First-principles data

Stillinger-Weber (force field) gives HgZnTe2 (I-42d) (at 4.5 GPa) a softest optical mode frequency at q = 0 (negative if unstable) of 58.37 cm⁻¹.
HSE06 predicts that Mg2Pb3S3Se2 (#166) ((10-10) plane strained biaxially by +2%, remaining dimensions unchanged) (remark: without LO-TO splitting) has a maximum zone-center phonon frequency (no LO-TO splitting) of 295 cm⁻¹.
HSE06 gives PdPbF6 (#148) (biaxial ε_∥ = -2%, (0001) plane) (remark: doubtful: it relaxed to a cell whose proportions differ from the given one's by over 8%; without LO-TO splitting) a maximum zone-center phonon frequency (no LO-TO splitting) of 578 cm⁻¹.
LDA predicts that ordered In0.5Al0.5P (#122) (biaxial ε_∥ = +1.5%, (001) plane) (remark: without LO-TO splitting) has a maximum zone-center phonon frequency (no LO-TO splitting) of 436 cm⁻¹.
HSE06 predicts that La7In (#225) has a density of states N(E) averaged over approximately E_F ± 0.2 eV of 1.123 states/eV per atom, a modulus of rigidity (Hill average) of 12.58 GPa, an isotropic Young's modulus in the Voigt–Reuss–Hill (VRH) scheme of 32.83 GPa, an elastic tensor component C11 of 35.17 GPa, an elastic tensor component C12 of 24.42 GPa and an elastic tensor component C44 of 21.97 GPa.
SOGGA gives SrLaO4 (#8) (biaxial ε_∥ = +0.75%, (100) plane) a strain energy E_s of 0.403 meV/atom and an avg. in-plane stress (+ = tension) of 0.644 GPa.
LDA gives ordered Mg0.5Zn0.5O (#164) (under 5 GPa pressure) a computed electronic band gap of 2.10 eV. As measured, Mg0.5Zn0.5O (alloy, P63mc) has a band gap of 4.5 eV (film).
GW (G0W0 from HSE06) gives InSbSe3 (#36) (+3% uniaxial deformation along [100], cell otherwise fixed) a computed E_g (direct) of 1.446 eV. Experiment gives unstrained InSbSe3 (Pnma) a band gap of 0.92 eV (optical measurement).
r2SCAN gives La2BiSb (#123) a mean atomic volume of 36.1 A^3/atom.
AM05 gives PdNiGe (#129) a computed electronic band gap of 0.00 eV.
r2SCAN+D3(BJ)-ATM predicts that MgZn3Hg2O6 (#6) (remark: doubtful) has a directionally averaged hole effective mass (harmonic mean) of 1.134 m₀.
HSE06 predicts that Ca2OS (R-3m) has a computed electronic band gap of 3.39 eV.
HSE06+D3(BJ) predicts that In6Te3Se2S (#1) (remark: doubtful: it relaxed to a cell whose proportions differ from the given one's by over 8%) has a bulk modulus B_0 of 36 GPa.
PET-OMat-S (machine-learned potential) gives MgPd2In (Fm-3m) (on the lattice of TiPd2In) a softest optical mode frequency at q = 0 (negative if unstable) of 103.3 cm⁻¹.
r2SCAN gives Mg2Zn2SSe3 (P3m1) (remark: without LO-TO splitting) a maximum zone-center phonon frequency (no LO-TO splitting) of 372 cm⁻¹.
r2SCAN gives CdHg3S3Se (R3m) (remark: without LO-TO splitting) a maximum zone-center phonon frequency (no LO-TO splitting) of 278 cm⁻¹.